Simulation summary

Crystal, Space group, System, experiment, Theory, Remark, Volume [Å³/atom]
Fe2AlGa3, No. 5, -, -, SevenNet-0 (machine-learned potential), doubtful: it relaxed to a cell whose proportions differ from the given one's by over 8%, 13.2
BaSrTe2, No. 166, under uniaxial strain of +1.5% in the [11-20] direction, -, DFT-r2SCAN, -, 41.1
TiPt2S3Se3, No. 156, -, -, rVV10, -, 21.1
Y2CoPtB, No. 123, (110)-plane biaxial strain: +3%, -, DFT-PBEsol, -, 18.5
α-molybdenum(VI) oxide, -, -, "volume = 12.68 Å³/atom (293 K, diffraction)", MACE-MPA-0 (machine-learned potential), doubtful, 14.3
Zr3C2, No. 164, -, -, vdW-DF2, -, 16.5
SrGeP2O8, No. 12, under uniaxial strain of -1% in the [010] direction, "unstrained SrGeP2O8 (C2/c): volume = 12.17 Å³/atom (293 K, diffraction)", DFT-PBEsol, -, 12.2
Zn3CdAs8, No. 164, -, -, MACE-MPA-0 (machine-learned potential), -, 20.6